{"formula": "rhombohedral Al2 Ga2 P3 Sb1", "sg": "#160", "case": "on the lattice of Ga2Al2P3As", "xc": "HSE", "theoretical smallest direct gap [eV]": 0.782}
{"formula": "L21 HfRu₂Sn", "xc": "HSE", "remark": "doubtful", "theoretical smallest direct gap [eV]": 0.427}
{"formula": "orthorhombic Si5 Sn1", "sg": "#36", "case": "on the lattice of GeSi5", "xc": "MGGAC", "theoretical smallest direct gap [eV]": 0.827}
{"formula": "SiO2", "sg": "I-42d", "case": "+2% uniaxial strain along [110]", "expt.": "unstrained SiO2 (P42/mnm): optical gap 8.75 eV (single crystal, 290 K, optical absorption threshold)", "xc": "SCAN+rVV10", "theoretical smallest direct gap [eV]": 6.379}
{"formula": "zinc-blende GaAs", "sg": "F-43m", "case": "+6.75% shear strain between [001] and [110]", "expt.": "unstrained GaAs (F-43m): band gap 1.5 eV (300 K)", "xc": "r²SCAN+SOC", "theoretical smallest direct gap [eV]": 0.585}
{"formula": "rhombohedral cesium niobate", "sg": "#160", "case": "on the lattice of TlNbO3", "xc": "r²SCAN", "theoretical smallest direct gap [eV]": 3.360}
{"formula": "YSc3O8", "sg": "Cm", "case": "-0.8% biaxial strain in the (010) plane", "xc": "r²SCAN+D3(BJ)-ATM", "theoretical smallest direct gap [eV]": 4.183}
{"formula": "MgHgBeS3", "sg": "Imm2", "xc": "DFT-LDA", "theoretical smallest direct gap [eV]": 1.534}
{"formula": "orthorhombic As1 Ga4 N1 P2", "sg": "#25", "case": "on the lattice of Ga4NP2Sb", "xc": "HSE", "theoretical smallest direct gap [eV]": 0.742}
{"formula": "monoclinic Ag2 Ca1 S1 Si1 Te3", "sg": "#8", "xc": "r²SCANh+SOC", "theoretical smallest direct gap [eV]": 2.188}
{"formula": "rhombohedral Bi2 Se4 Sr3 Te2", "sg": "#166", "case": "on the lattice of Sr3Bi2S4Te2", "xc": "rVV10", "theoretical smallest direct gap [eV]": 0.708}
{"formula": "monoclinic Au1 Bi1 O6 Sr2", "sg": "#12", "case": "+0.8% biaxial strain in the (010) plane", "xc": "HISS", "theoretical smallest direct gap [eV]": 3.641}
{"formula": "tetragonal Cu1 Fr5 O2 Po1", "sg": "#123", "case": "+1.5% uniaxial strain along [110], other dimensions held", "xc": "GGA-PBEsol", "remark": "doubtful: the gap is so narrow that the bands may be crossed or inverted", "theoretical smallest direct gap [eV]": 0.136}
{"formula": "pyrochlore lanthanum hafnate", "xc": "DD-RSH-CAM", "theoretical smallest direct gap [eV]": 7.311}
{"formula": "FrLi3S2", "sg": "P-3m1", "case": "-2% biaxial strain in the (10-10) plane", "xc": "GGA-PBEsol", "theoretical smallest direct gap [eV]": 2.692}
{"formula": "Cs2Cu2Cl2IBr", "sg": "Amm2", "xc": "DD-RSH-CAM", "theoretical smallest direct gap [eV]": 5.233}
{"formula": "HfSSe", "sg": "P21/m", "xc": "HSE", "theoretical smallest direct gap [eV]": 1.612}
{"formula": "rhombohedral Ba2 La1 O6 Sb1", "sg": "#148", "xc": "PBEsol0", "theoretical smallest direct gap [eV]": 6.535}
{"formula": "trigonal Li1 Na1 S4 Ta2", "sg": "#164", "case": "-1% biaxial strain in the (0001) plane", "xc": "GGA-PBEsol", "theoretical smallest direct gap [eV]": 1.534}
{"formula": "ZnHgO2", "sg": "C2/c", "case": "-1.5% biaxial strain in the (001) plane", "xc": "DD-PBE0", "theoretical smallest direct gap [eV]": 2.251}
{"formula": "tetragonal Be1 Hg2 Se5 Zn2", "sg": "#119", "case": "+2.4% uniaxial strain along [100]", "xc": "HSE", "theoretical smallest direct gap [eV]": 1.284, "energy relative to the unstrained cell [meV/atom]": 2.858, "uniaxial stress, positive in tension [GPa]": 1.575}
{"formula": "Cs3F2Br", "sg": "P-3m1", "xc": "GGA-PBEsol", "theoretical smallest direct gap [eV]": 4.259}
{"formula": "orthorhombic Al2 As2 In3 P3", "sg": "#44", "case": "on the lattice of In3Ga2P3As2", "xc": "r²SCANh", "theoretical smallest direct gap [eV]": 1.994}
{"formula": "rhombohedral Cd1 Cl6 Sn1", "sg": "#148", "xc": "HSE", "theoretical smallest direct gap [eV]": 3.292}